DFT results

compound; symmetry; system; theory; result; observed
YNbSn; P4/nmm; neutral tin vacancy, periodic cell with 24 atoms; r²SCAN; electronic DOS in a window of about ±0.4 eV centered on the Fermi energy 0.875 states/eV per atom; -
Sr3Ta2TiO9; P-3m1; -; LDA; electronic DOS in a window of about ±0.4 eV centered on the Fermi energy 0.224 states/eV per atom; -
Zr5Sn3Si; P63/mcm; antimony substituting for tin, 1 in every 12 substituted; r²SCAN+SOC; electronic DOS in a window of about ±0.4 eV centered on the Fermi energy 0.524 states/eV per atom; -
IrPt3Ge4; Pm; -; LDA; electronic DOS in a window of about ±0.4 eV centered on the Fermi energy 0.284 states/eV per atom; -
CaPd2Ag4; I4/mmm; neutral Ag-on-Pd antisite, 28-atom cell; LDA; electronic DOS in a window of about ±0.4 eV centered on the Fermi energy 0.325 states/eV per atom; -
TaNb3Co6Cu2; Cm; neutral antisite copper on the niobium sublattice (next to 10 Co, 2 Cu, 3 Nb and 1 Ta), periodic cell with 36 atoms; r²SCAN; electronic DOS in a window of about ±0.4 eV centered on the Fermi energy 1.144 states/eV per atom; -
ZnPt17Si9; Cm; -; r²SCAN; electronic DOS in a window of about ±0.4 eV centered on the Fermi energy 0.128 states/eV per atom; -
Pd9AuIn2; P4/mmm; neutral Pd vacancy (site 2 of 4), 24-atom cell; SCAN+rVV10; electronic DOS in a window of about ±0.4 eV centered on the Fermi energy 0.770 states/eV per atom; -
SnPtS3Te; Cm; -; HSE06+D3(BJ); electronic DOS in a window of about ±0.4 eV centered on the Fermi energy 0.083 states/eV per atom; -
MgAgCu2; I-4m2; neutral Cu-on-Ag antisite, 32-atom cell; r²SCAN; electronic DOS in a window of about ±0.4 eV centered on the Fermi energy 0.283 states/eV per atom; -
Sc6AsP2Sb3; C2/m; neutral antimony vacancy (site 1 of 2), periodic cell with 36 atoms; LDA; electronic DOS in a window of about ±0.4 eV centered on the Fermi energy 0.364 states/eV per atom; -
Yb2Ni12As7; P-6; -; PBEsol; electronic DOS in a window of about ±0.4 eV centered on the Fermi energy 1.275 states/eV per atom; -
Pt4SSe2Te5; P3m1; -; HSE06; electronic DOS in a window of about ±0.4 eV centered on the Fermi energy 0.270 states/eV per atom; -
La2AuGa7; P-4m2; silver substituting for gold, 1 in every 4 substituted; HISS; electronic DOS in a window of about ±0.4 eV centered on the Fermi energy 0.207 states/eV per atom; -
La3Au2Ag3; P-62m; -; HSE06; electronic DOS in a window of about ±0.4 eV centered on the Fermi energy 0.614 states/eV per atom; -
ZrV2B2; I4/mmm; Mo substituting for V, 1 in 10; r²SCAN; electronic DOS in a window of about ±0.4 eV centered on the Fermi energy 0.443 states/eV per atom; -
Sr3Au4Cu2; C2/m; neutral copper vacancy, periodic cell with 27 atoms; PBEsol; electronic DOS in a window of about ±0.4 eV centered on the Fermi energy 0.386 states/eV per atom; -
Ti2TaGe2; P4/mbm; neutral titanium vacancy, periodic cell with 30 atoms; LAK; electronic DOS in a window of about ±0.4 eV centered on the Fermi energy 0.492 states/eV per atom; -
γ-trititanium pentoxide; -; -; LDA; electronic DOS in a window of about ±0.4 eV centered on the Fermi energy 0.708 states/eV per atom; -
Sc2S; P63mc; neutral scandium vacancy (site 2 of 2), periodic cell with 24 atoms; HSE06; electronic DOS in a window of about ±0.4 eV centered on the Fermi energy 0.656 states/eV per atom; -
Ni3Cu3Al2; R3m; neutral antisite aluminum on the copper sublattice (next to 4 Al, 1 Cu and 3 Ni), periodic cell with 32 atoms; AM05; electronic DOS in a window of about ±0.4 eV centered on the Fermi energy 0.501 states/eV per atom; -
BaLaTe2; P63/mmc; neutral barium vacancy, periodic cell with 32 atoms; PBEsol; electronic DOS in a window of about ±0.4 eV centered on the Fermi energy 0.460 states/eV per atom; -
tetragonal CuRh2O4; -; -; r²SCAN; "electronic DOS in a window of about ±0.4 eV centered on the Fermi energy 0.683 states/eV per atom; spin polarization near the Fermi level -46.06 %; maximum site-projected spin moment 0.370 μ_B"; ordered moment 0.56 μB (for Cu, reduced by quantum fluctuations, at 4 K, by neutron diffraction, on a powder)
NbRh; P4/mmm; manganese substituting for niobium, 1 in every 16 substituted; AM05; electronic DOS in a window of about ±0.4 eV centered on the Fermi energy 0.791 states/eV per atom; -